When TaNbO5 [Pm] (under 4.5 GPa) is calculated with DFT-r2SCAN, the volume is 14 Å³ per atom. We ran DFT-r2SCAN on MoCo2B4 [Immm] (uniaxial [001] strain of -3%) and found that its volume is 8 Å³ per atom. In the lab, unstrained MoCo2B4 (Immm) shows a volume of 8.34 Å³/atom (diffraction). When HfMoCN [P3m1] is calculated with DFT-PBEsol, the volume is 11 Å³ per atom. When Nb5P6 [P6_3/mcm] is calculated with PET-OMat-S (machine-learned potential), the volume is 17 Å³ per atom. When Sr3Ru2SnO9 [P4/mmm] (-1% (110) biaxial strain) is calculated with MACE-MPA-0 (machine-learned potential), the volume is 13 Å³ per atom. When YLuSi2O7 [C2] (+1% uniaxial strain along [001]) is calculated with MACE-MPA-0+D3(BJ) (machine-learned potential), the volume is 13 Å³ per atom. We ran PET-MAD-S 1.6 (machine-learned potential) on CoNiSi2 [Pmn2_1] and found that its volume is 12 Å³ per atom. When AsGa2AlN4 [P-42m] is calculated with PET-OMat-S (machine-learned potential), the volume is 12 Å³ per atom. When spherocobaltite (cobalt carbonate) is calculated with DFT-PBE, the volume is 10 Å³ per atom. Measurements on it find a volume of 9.39 Å³/atom (diffraction). We ran DFT (LDA) on ZrWN [Cm] and found that its volume is 13 Å³ per atom. When GaAlN2 [P3m1] is calculated with PET-MAD-S 1.6+D3(BJ) (machine-learned potential), the volume is 11 Å³ per atom. We ran DFT (LDA) on Y2AlN3 [Immm] and found that its volume is 12 Å³ per atom.